First-principles data

Formula & Symmetry & Case & Method & Result & measured \\
\hline
scandium tungsten carbide ScW2C3 & P6_3/mcm & - & isotropic Eliashberg theory in r2SCAN & superconducting temperature by isotropic Eliashberg theory 0.0 K & - \\
zirconium niobium carbide ZrNb2C3 & I4/mmm & - & isotropic Eliashberg theory in PBEsol & superconducting temperature by isotropic Eliashberg theory 8.9 K & - \\
platinum vanadium selenide PtV2Se6 & C2/m & spin-orbit: if heavy & Eliashberg theory (on r2SCAN's linear response, with PBEsol's spin-orbit correction) & superconducting temperature by isotropic Eliashberg theory 0.3 K; superconducting temperature by anisotropic Eliashberg theory in r2SCAN, with any correction for spin-orbit coupling 0.5 K; electron-phonon coupling λ 0.43; logarithmic mean energy of the phonons that couple in r2SCAN, with any correction for spin-orbit coupling 10.3 meV; Sommerfeld coefficient γ in r2SCAN, with any correction for spin-orbit coupling 7.40 mJ/(mol K²); London penetration depth without defects in r2SCAN, with any correction for spin-orbit coupling 124 nm & - \\
intermetallic ScZrTc4 & P6_3mc & - & isotropic Eliashberg theory in PBEsol & superconducting temperature by isotropic Eliashberg theory 11.9 K & - \\
V3W6Mo2 & C2/m & - & isotropic Eliashberg theory in r2SCAN & superconducting temperature by isotropic Eliashberg theory 0.0 K & - \\
intermetallic NaBi3 & Pm-3m & - & isotropic Eliashberg theory in PBEsol & superconducting temperature by isotropic Eliashberg theory 7.0 K & - \\
antiperovskite La3InO & Pm-3m & spin-orbit: if heavy & isotropic Eliashberg theory in r2SCAN & superconducting temperature by isotropic Eliashberg theory 0.0 K & superconducting temperature 10 K (perovskite) \\
thulium tantalum boride TmTa5B12 & Pmmm & - & isotropic Eliashberg theory in r2SCAN & superconducting temperature by isotropic Eliashberg theory 6.6 K & - \\
Y7In2CN4 & P-3m1 & spin-orbit: if heavy & isotropic Eliashberg theory in r2SCAN & superconducting temperature by isotropic Eliashberg theory 0.1 K & - \\
V5SiC2 & I4/mcm & - & isotropic Eliashberg theory in r2SCAN & superconducting temperature by isotropic Eliashberg theory 0.0 K & - \\
In2AsSe & P4/mmm & - & isotropic Eliashberg theory in r2SCAN & superconducting temperature by isotropic Eliashberg theory 0.2 K & - \\
MgZn2-type ScTc2 & - & spin-orbit: if heavy & isotropic Eliashberg theory in r2SCAN & superconducting temperature by isotropic Eliashberg theory 18.4 K & superconducting temperature 10.9 K \\
Ta2V3Ge & P63/mmc & - & isotropic Eliashberg theory in r2SCAN & superconducting temperature by isotropic Eliashberg theory 11.5 K & - \\
titanium niobium boride Ti2Nb3B2 & Pmmn & - & isotropic Eliashberg theory in PBEsol & superconducting temperature by isotropic Eliashberg theory 6.4 K & - \\
Sc3SeS2 & P-3m1 & - & isotropic Eliashberg theory in r2SCAN & superconducting temperature by isotropic Eliashberg theory 7.0 K & - \\
cobalt nickel germanide CoNiGe4 & P4/mmm & spin-orbit: if heavy & isotropic Eliashberg theory in r2SCAN & superconducting temperature by isotropic Eliashberg theory 0.0 K & - \\
Ti2Ge2N5 & P-3m1 & - & isotropic Eliashberg theory in r2SCAN & superconducting temperature by isotropic Eliashberg theory 6.1 K & - \\
Nb6IrSi & P-4m2 & spin-orbit: if heavy & Eliashberg theory (on r2SCAN's linear response, with PBEsol's spin-orbit correction) & superconducting temperature by isotropic Eliashberg theory 4.9 K; superconducting temperature by anisotropic Eliashberg theory in r2SCAN, with any correction for spin-orbit coupling 5.5 K; electron-phonon coupling λ 0.66; logarithmic mean energy of the phonons that couple in r2SCAN, with any correction for spin-orbit coupling 19.8 meV; Sommerfeld coefficient γ in r2SCAN, with any correction for spin-orbit coupling 24.89 mJ/(mol K²); London penetration depth without defects in r2SCAN, with any correction for spin-orbit coupling 109 nm & - \\
intermetallic LiBe6 & R-3 & spin-orbit: if heavy & isotropic Eliashberg theory in r2SCAN & superconducting temperature by isotropic Eliashberg theory 0.5 K & - \\
TiMo2 & P-3m1 & spin-orbit: if heavy & isotropic Eliashberg theory in r2SCAN & superconducting temperature by isotropic Eliashberg theory 1.8 K & - \\
beryllium boride BeB2 & Cmcm & - & isotropic Eliashberg theory in r2SCAN & superconducting temperature by isotropic Eliashberg theory 0.0 K & - \\
scandium zirconium nitride ScZr2N3 & P-3m1 & - & isotropic Eliashberg theory in PBEsol & superconducting temperature by isotropic Eliashberg theory 4.7 K & - \\
intermetallic Sr3AuSn3 & C2/m & - & isotropic Eliashberg theory in r2SCAN & superconducting temperature by isotropic Eliashberg theory 0.0 K & - \\
rock-salt AlP & Fm-3m & spin-orbit: if heavy & isotropic Eliashberg theory in r2SCAN & superconducting temperature by isotropic Eliashberg theory 10.6 K & - \\